When NaLi2P in Fm-3m is calculated with r2SCAN+rVV10, at 300 K with vibrations, the phonon-corrected volume V at 300 K from the r2SCAN meta-GGA is 15.47 A^3/atom.
Experiment gives Ca (Fm-3m) a volume of 43.93 Å³/atom (298 K, diffraction). When beta-calcium is calculated with r2SCAN, the volume per atom is 43.2 A^3/atom.
We ran r2SCAN on Cu4HgSn in F-43m and found that its shear modulus is 41 GPa and its E-modulus is 109 GPa.
When YSbO4 in #15 is calculated with r2SCAN, the magnetic moment per atom is 0.00 Bohr magnetons per atom.
When Sn2Ta2O7 in #4 is calculated with r2SCAN, the ΔEf is -2.40 eV per atom.
As measured, Al2SiO5 (Pnnm) has a shear modulus of 99.1 GPa (andalusite, single crystal, 298 K, isotropic average). As measured, Al2SiO5 (sillimanite, Pnma) has a Young's modulus of 236 GPa (single crystal, isotropic average). We ran r2SCAN on andalusite (Al2SiO5) and found that its shear modulus is 98 GPa and its E-modulus is 244 GPa.
We ran r2SCAN+rVV10 on the (101) facet of CaSb2S4 in #62 (remark: perhaps lowered by a distortion) and found that its surface energy σ is 0.45 J m-2.
We ran a model fitted to full electron-phonon transport (PBEsol, on bands fitted to HSE06's) on chalcopyrite copper aluminum disulfide in #122 (carriers: electrons) and found that its maximum n-type power factor (direction-averaged, from a model fitted to full matrix elements) is 9.0 μW/(cm K²).
We ran r2SCAN+U on Rb4Cu2HgO4 in C2/m and found that its magnetic moment per atom is 0.00 Bohr magnetons per atom.
When PbSnO2 in #99 is calculated with r2SCAN, the ΔEf is -1.32 eV per atom.
When MgBeGeO4 in #62 is calculated with HSE06, the volume per atom is 9.2 A^3/atom.
Experiment gives MnPd3 (tetragonal, I4/mmm) an ordered moment of 4.1 μB (for Mn, 77 K). When MnPd3 in #139 is calculated with r2SCAN, the maximum atomic magnetic moment μ_max is 4.23 μB, the volume magnetization μ0M is 0.00 T, the modulus of the electron spin polarization P(EF) is 0.00 % and the min(E_non-FM) − EFM is -51 meV per magnetic atom.
When the (100) facet of Ag2Be17S18 in #115 is calculated with r2SCAN (remark: may be polar), the surface energy σ is 0.70 J m-2.
When the (031) facet of Hf2Ta6MoSn3 in #66 is calculated with r2SCAN, the electron work function is 3.88 eV.
We ran PBEsol with the coupling to phonons on ZrNbCN in P4/nmm and found that its electronic specific heat coefficient γ is 7.16 mJ/(mol K²).
We ran PBEsol on Ni2InP in #59 and found that its phonon-limited resistivity along the most conductive direction at 300 K is 14.66 μΩ cm, its resistivity anisotropy ρ_max/ρ_min is 3.27, its phonon contribution to the electrical resistivity at 77 K (Ziman formula) is 4.30 μΩ cm, its phonon-limited TCR at 300 K is 0.356 % per K, its electron mean free time in the Drude model at 300 K is 9.1 fs and its ħω_p (PBEsol) is 4.81 eV.
We ran r2SCAN+DMFT at 600 K with no U on the anions and a fixed double counting, paramagnetic, from the conductivity under 0.5 eV on VMnCo2Sb2 in P-4m2 (double counting: fixed, bands: r2scan, kelvin: 600, wavelength: 5000) and found that its DMFT plasma energy from the partial conductivity sum rule with a cutoff of 0.5 eV is 1.92 eV.
We ran PBEsol on Ca3N in P-3m1 and found that its theoretical density is 2.07 g/cm3 and its density of states at the Fermi level is 0.48 per eV per atom.
When MgMnO3 in #62 is calculated with derived from harmonic phonons (r2SCAN+U, with PBEsol+U's Born charges), the harmonic volumetric heat capacity at 298 K (r2SCAN+U) is 3.28 MJ/(m³·K).
We ran r2SCAN, with independent particles on Co2TaGa in #225 and found that its Im(ñ) of the film at 193 nm is 2.34, its film refractive index at 193 nm is 1.55 and its film thickness required to reach an optical density of 3 at 193 nm is 46 nm.
In the lab, Ti2O3 (R-3c) shows a formation enthalpy of -1520 kJ/mol (298 K). When Th2S3-type Ti2O3 in Pnma is calculated with r2SCAN+U, the ΔEf is -3.06 eV per atom.
In experiments on LiCrO2 (R-3m), the ordered moment is 2.68 μB (for Cr, neutron diffraction). When LiCrO2 in Pnma is calculated with r2SCAN, the maximum atomic magnetic moment μ_max is 2.37 μB, the volume magnetization μ0M is 0.00 T and the min(E_non-FM) − EFM is -54 meV per magnetic atom.
We ran Boltzmann equation in PET-MAD, on a structure that the potential relaxed and DFT didn't, with Cu's mass set to 197 on CaCu2SnO4 in #12 (temperature: 300, mass of: Cu, mass: 197.0) and found that its wave-like tunneling fraction of κL at 300 K from the Boltzmann transport equation with a machine learning potential and one element's atomic mass altered is 1.00 %, its 4ph share of the total scattering rate of heat-carrying phonons at 300 K (phonon BTE with an ML potential, mass substitution on one element) is 13.0 %, its mean free path above which phonons carry half of the heat at 300 K (Boltzmann transport equation, machine-learned potential, altered mass for one element) is 61.1 nm, its lattice thermal conductivity along the a axis at 300 K from the Boltzmann transport equation using a machine learning interatomic potential, with the mass of one element altered is 18.08 W/m-K, its lattice thermal conductivity along the b axis at 300 K from the Boltzmann transport equation using a machine-learning potential with the atomic mass of one element changed is 13.06 W/m-K and its c-axis lattice thermal conductivity κl at T = 300 K from Boltzmann transport with a machine-learning force field (MLFF) and a modified mass for one atomic species is 9.09 W/m-K.
When ZrRuOsSi in #129 is calculated with r2SCAN, the calculated band gap Eg is 0.34 eV.